Computed values

monoclinic AgZnGaSe3 [Cm, no. 8] was studied in HSE, where its atomic volume equals 24.5 Å³ per atom. Within optPBE-vdW, a neutral H interstitial defect (H_i) in orthorhombic Ti4MoSi3 [Cmmm, no. 65] (32-atom cell, from the pure elements) (remark: doubtful: it includes the strain energy of another functional's geometry) is found to have an E_f of -0.20 eV. Within r²SCAN, orthorhombic Ni2Rh2Pd [Immm, no. 71] is found to have a net spin moment of 0.72 μB/atom. Within v2-sregTM, the (110) surface of Zr2RuPd [P4/mmm] (4.6 Å film) is found to have a computed band-gap energy of 0.00 eV. Within OFR2, Cr on the W site (Cr_W) in rhombohedral Ti3W3Al2 [R32, no. 155] (1 in 12) is found to have a DOS within ~0.4 eV of EF of 1.039 states/eV per atom. A neutral B interstitial defect (B_i) in triclinic YCu11Zn [P-1, no. 2] (26-atom cell, from the pure elements) was studied in DFT-LDA (remark: doubtful: it includes the strain energy of another functional's geometry), where its E_f equals 1.03 eV. The (100) face of tetragonal BeZnSn2As4 [I-4, no. 82] (14.3 Å film) was studied in HSE, where its computed band-gap energy equals 1.49 eV. Within GGA-PBEsol, Zn on the Mg site (Zn_Mg) in tetragonal Mg2Pt9Ni [P4/mmm, no. 123] (1 in 8) is found to have a DOS within ~0.4 eV of EF of 0.959 states/eV per atom. Within GGA-PBEsol, Ge on the Al site (Ge_Al) in cubic Nb6PtAl [Pm-3, no. 200] (1 in 4) is found to have a substitutional energy of -0.32 eV. A 2D slab of orthorhombic InSbSe3 [Cmc2_1, no. 36] (1 layer) was studied in HSE06+D3, where its electron affinity (EA) equals 4.56 eV. LaCoPbGeSi [Imm2] was studied in GGA-PBEsol, where its atomic volume equals 20.0 Å³ per atom. The (11-20) face of rhombohedral Zn5SSe3Te [R3m, no. 160] (6.0 Å film) was studied in GAM, where its electron affinity (EA) equals 3.60 eV. Within r²SCAN, a neutral Nb self-interstitial (Nb_i) in trigonal NbWIrO9 [P3, no. 143] (36-atom cell) is found to have a DOS within ~0.4 eV of EF of 0.352 states/eV per atom. Within DFT-LDA, monoclinic La2AgSi [P2_1/m, no. 11] is found to have a DOS within ~0.4 eV of EF of 0.983 states/eV per atom. Ti on the Y site (Ti_Y) in orthorhombic Mg2YAg [Cmcm, no. 63] (1 in 8) was studied in GGA-PBEsol (remark: doubtful), where its net spin magnetic moment per cell equals 1.594 μ_B. orthorhombic Sc5BiTe4 [Immm, no. 71] was studied in optB86b-vdW, where its DOS within ~0.4 eV of EF equals 0.764 states/eV per atom. Within r²SCAN, cubic NpAl3 [Pm-3m, no. 221] (remark: not the ground state) is found to have a DOS within ~0.4 eV of EF of 1.002 states/eV per atom, a spin polarization around the Fermi energy of 53.66 % and a largest atomic spin magnetic moment of 3.285 μ_B. As measured, it has an ordered moment of 1.3 μB (for Np, roughly, at a low temperature, by neutron diffraction and Mössbauer spectroscopy, on a polycrystal). monoclinic Ba3PtPd4Au4 [P2, no. 3] was studied in r²SCAN, where its unit-cell parameter b equals 5.682 Å, its D_calc equals 11.68 g cm⁻³, its average nearest-neighbor distance equals 2.891 Å, its β angle of the conventional unit cell equals 109.5 deg and its average bond length from Pt to its 6 closest atoms equals 2.858 Å. The (010) face of orthorhombic Ti3Ru [Cmcm, no. 63] (17.7 Å film) was studied in HSE12s, where its E_vac − EF equals 4.19 eV. The (11-20) face of rhombohedral Zr3N2 [R3m, no. 160] (4.8 Å film) was studied in DFT-LDA, where its E_vac − EF equals 3.46 eV. Au substituting for Ag in MgAg2SiSSe3 [Cm] (1 in 8) was studied in r²SCAN (remark: doubtful: a label or description may not fit the structure that was computed), where its ⟨dNN⟩ (dopant site, 4-fold coordination) equals 2.742 Å. Within SevenNet-0 (machine-learned potential), tetragonal BeCd4S5 [I-4, no. 82] is found to have an atomic volume of 23.3 Å³ per atom. Within HSE, rhombohedral AgPd5Al9 [R3, no. 146] is found to have an atomic volume of 16.2 Å³ per atom. Within HSE, the (110) face of tetragonal RhCu4Al5 [P4/m, no. 83] (4.6 Å film) is found to have a computed band-gap energy of 0.00 eV.